First-principles data

DFT-HSE06 predicts that CsSm2CuSe4 in Cmcm (remark: 4f levels left out) has a calculated electronic band gap of 1.63 eV.
r²SCAN+rVV10 predicts that Zn2SiSe4 in I-4 has a formation enthalpy of -0.68 eV per atom.
HSE06+D3 predicts that h-gallium telluride has an average volume per atom of 28.6 Å3/atom. In experiments on GaTe (C2/m), the volume is 29.94 Å³/atom (diffraction).
DFT-r2SCAN gives MgTa6O16 in Pm an average volume per atom of 11.7 Å3/atom.
DFT-r2SCAN predicts that Zr2WRe3 in R-3 has a net magnetic moment μ of 0.00 μB per atom.
DFT-r2SCAN gives YPaAs2 in R-3m a site magnetic moment (max.) of 0.91 Bohr magnetons, a spontaneous magnetization of 0.00 T, an abs((N_↑ − N_↓)/(N_↑ + N_↓)) at EF of 0.00 % and an energy gain of the FM state over the most stable alternative spin configuration of -14 meV per magnetic atom.
DFT-r2SCAN gives MnCo3Si6 in Immm a calculated electronic band gap of 0.00 eV.
r²SCAN+rVV10 gives KCuZrTe3 in Cmcm a mass per unit volume of 5.53 g cm⁻³, an E_compound − E_competing phases of -31 meV per atom and a cohesive energy of the solid of 4.04 eV per atom.
DFT-r2SCAN predicts that Sc4Ir3Cd2 in I4/mmm has a mass per unit volume of 9.91 g cm⁻³, an E_compound − E_competing phases of 2 meV per atom, a cohesive energy of the solid of 5.25 eV per atom and a DOS at EF of 0.24 per eV per atom.
DFT-r2SCAN predicts that Mn5Co6Al in Cmmm has a formation enthalpy of -0.20 eV per atom.
DFT-HSE06 predicts that LaMn3(SeO2F)(SeO3)7 in P1 (remark: the magnetic order is undecided) has a net magnetic moment μ of 0.08 μB per atom.
r²SCAN+rVV10 predicts that Bi2In3OF13 in P-1 has a mass per unit volume of 6.99 g cm⁻³, an E_compound − E_competing phases of 60 meV per atom and a cohesive energy of the solid of 4.08 eV per atom.
DFT-HSE06 predicts that Na2BaHgTe2 in P-3m1 has a calculated electronic band gap of 1.65 eV.
r²SCAN+rVV10 predicts that Na12(CN2)5 in C2/m has a mass per unit volume of 2.08 g cm⁻³, an E_compound − E_competing phases of 27 meV per atom, a cohesive energy of the solid of 4.24 eV per atom and a DOS at EF of 0.05 per eV per atom.
r²SCAN+rVV10 predicts that Na2Ir(OH)6 in P-1 has a mass per unit volume of 4.37 g cm⁻³, an E_compound − E_competing phases of 11 meV per atom and a cohesive energy of the solid of 3.96 eV per atom.
DFT-r2SCAN gives the (211) face of BeRh2O4 in Pnma (remark: may be polar) a specific surface energy of 2.10 J m⁻².
r²SCAN+rVV10 predicts that the (411) surface of Ca3Mg5F16 in P2/c has a VBM depth below vacuum of 8.28 eV.
DFT-r2SCAN gives MgRuP in Pnma a net magnetic moment μ of 0.00 μB per atom.
DFT-r2SCAN predicts that the (001) face of Mg15NiO16 in P42/mmc (nonmagnetic calculation) (remark: perhaps lowered by a distortion) has a specific surface energy of 0.45 J m⁻².
r²SCAN+D4 gives LaTa2W2O11ClF in P21/m (remark: the magnetic order is undecided) a site magnetic moment (max.) of 0.14 Bohr magnetons, a spontaneous magnetization of 0.03 T and an abs((N_↑ − N_↓)/(N_↑ + N_↓)) at EF of 76 %.
r²SCAN+rVV10 gives Lu5Bi3S12 in P21/m an average volume per atom of 24.9 Å3/atom.
DFT-PBEsol predicts that ScZrRe3Al in P63mc has a mass per unit volume of 11.91 g cm⁻³, an E_compound − E_competing phases of -13 meV per atom and a DOS at EF of 0.45 per eV per atom.
DFT-r2SCAN gives Zr5Ge4 in P4/m an average volume per atom of 21.0 Å3/atom.
DFT-r2SCAN gives V2Re in I4/mmm an incompressibility of 263 GPa.